| Formula | Symmetry | Case | Functional | Remark | Result | experimental value |
|---|---|---|---|---|---|---|
| La2ZrTiGe2 | Immm | - | DFT (r2SCAN) | without LO-TO splitting | highest Γ-point phonon frequency 218 cm-1 | - |
| In4N2PAs | P-42m | - | DFT-LDA | - | theoretical bandgap 0.00 eV | - |
| Al3P2As | P3m1 | - | hybrid DFT (HSE06) | - | theoretical bandgap 2.04 eV | - |
| BaSrMg4Cu4 | Cmmm | - | MS0 | - | ΔHf -0.05 eV/atom | - |
| Cu3AgO2 | P2 | same cell size and shape as InCu3O2 | DFT (r2SCAN) | - | softest optical mode frequency at q = 0 (negative if unstable) 27.30 cm-1 | - |
| orthorhombic PdSi | - | -3.6% biaxial (100) strain at constant perpendicular cell length | DFT (PBEsol) | - | softest optical mode frequency at q = 0 (negative if unstable) 111.3 cm-1 | - |
| BN | P63/mmc | starting prototype: NiAs | DFT-LDA | - | relative energy vs. the P63/mmc polymorph 1678 meV/atom | - |
| Ag2GeTe3 | Cm | - | SevenNet-l3i5 (machine-learned potential) | - | average volume per atom 32.3 Å^3/atom | - |
| Cu2TiF6 | P-31m | - | PET-MAD-S 1.6+D3(BJ) (machine-learned potential) | - | average volume per atom 11.7 Å^3/atom | - |
| Zn2CdSe2Te | Cmc21 | - | Stillinger-Weber (force field) | without LO-TO splitting | highest Γ-point phonon frequency 325 cm-1 | - |
| MgYAlPb2 | P3m1 | - | HSE03 | - | average DOS within approximately ±0.2 eV of the Fermi level 0.159 states/eV per atom; G_Hill 27.42 GPa; Hill Young's modulus EH 69.83 GPa; single-crystal elastic constant C11 88.94 GPa; single-crystal elastic constant C12 37.37 GPa; single-crystal elastic constant C13 30.09 GPa | - |
| SnZn2SiP4 | I-4 | - | r2SCAN+D3(BJ) | - | average volume per atom 20.4 Å^3/atom | - |
| SnCa2O4 | Pbam | at p = 9 GPa | DFT (r2SCAN) | - | static relative permittivity 10.2 | - |
| Bi2Ca3Ba3SbH3 | R32 | at p = 8 GPa | hybrid DFT (HSE06) | - | theoretical lowest direct band-gap energy E_dir 0.818 eV | - |
| NiCu2SiS4 | I-42m | - | SevenNet-l3i5 (machine-learned potential) | not the ground state | G_Hill 24.94 GPa; Hill Young's modulus EH 68.06 GPa; single-crystal elastic constant C11 102.2 GPa; single-crystal elastic constant C12 75.29 GPa; single-crystal elastic constant C13 72.97 GPa; single-crystal elastic constant C33 105.4 GPa | - |
| SnGe | P-3m1 | - | DFT (r2SCAN) | - | average DOS within approximately ±0.2 eV of the Fermi level 0.189 states/eV per atom; mean magnitude of the group velocity on the Fermi surface 4.433 10⁵ m/s | - |
| HfWTi2C4 | Pmmm | - | DFT (r2SCAN) | - | average DOS within approximately ±0.2 eV of the Fermi level 0.317 states/eV per atom | - |
| VNbCuO6 | P1 | - | DFT (r2SCAN) | doubtful: it includes the strain energy of another functional's geometry | ΔHf -2.26 eV/atom | - |
| ZnS | P6222 | - | optB86b-vdW | - | average volume per atom 17.9 Å^3/atom | ZnS (10-layer polytype, P63mc): volume = 19.76 Å³/atom (diffraction) |
| Ga2BAlN3P | Pm | - | SevenNet-l3i5 (machine-learned potential) | - | ΔHf -0.56 eV/atom | - |
| Ga3AlBa2Te8 | P-42m | - | HISS | - | G_Hill 14.20 GPa; Hill Young's modulus EH 35.55 GPa; Γ-point frequency of the computational cell's topmost phonon branch 337.8 cm-1; ΔE_mix vs. P4/nbm BaAl2Te4 and P4/nbm BaGa2Te4 -0.078 meV/atom; isotropic Poisson ratio (VRH) 0.252; isotropic aggregate VP 2.887 km s⁻¹ | - |
| Al4CO4 | Cmc21 | - | DFT (PBEsol) | - | one-third of the trace of the high-frequency dielectric tensor 3.359; mean long-wavelength refractive index 1.833 | Al4CO4 (orthorhombic): refractive index = 2.01 (at 589 nm, greatest principal value) |
| SrSe2 | C2/c | - | PET-OMat-S (machine-learned potential) | - | average volume per atom 30.2 Å^3/atom | - |
| GePb2Te3 | P-3m1 | at p = 6 GPa | DFT-LDA | - | softest optical mode frequency at q = 0 (negative if unstable) 52.87 cm-1 | - |